First-principles data

Formula  Space group  System  Method  Calculated largest energy gap near the Fermi level [eV]  Calculated energy gap between occupied and unoccupied states [eV]  observed
MgZn2O3  P-3m1  neutral Zn-on-Mg antisite, 48-atom cell  HSE  3.372  3.372  MgZn2O3 (alloy, P63mc): band gap = 3.99 eV (film, optical transmission)